{"formula": "Bi2Sr2O5", "sg": "Pnma, orthorhombic", "xc": "PBE+D3", "volume [Å³/atom]": 19}
{"formula": "antifluorite dipotassium oxide", "xc": "r2SCAN meta-GGA", "volume [Å³/atom]": 21, "experimental value": "volume = 22.22 Å³/atom (diffraction)"}